With PBEsol, we obtain for NaLuO2 (P6_3/mmc) (+1% strain applied along the [1-100] axis) an atomic volume of 13.2 Å³ per atom. Calculations on In6WO12 (R-3) with r2SCAN yield an atomic volume of 12.3 Å³ per atom. In the lab, it shows a volume of 12.19 Å³/atom (diffraction). With HSE06, we obtain for KRb4CuO2Se (P4/mmm) an atomic volume of 31.0 Å³ per atom. With PET-OMAD-S (machine-learned potential), we obtain for Ag2GeSe2Te (Imm2) an atomic volume of 26.8 Å³ per atom. With PBEsol, we obtain for NaMg2AlS4 (I-42m) (+2.4% biaxial strain parallel to (100)) an atomic volume of 22.9 Å³ per atom. With HSE06, we obtain for LaSnN2I (P2_1/m) (pressurized to 2 GPa) an atomic volume of 23.2 Å³ per atom. Calculations on MgZr2Au (P4mm) with PBEsol yield an atomic volume of 20.5 Å³ per atom. Calculations on BaCuPF (P4/nmm) with HSE06 yield an atomic volume of 19.5 Å³ per atom.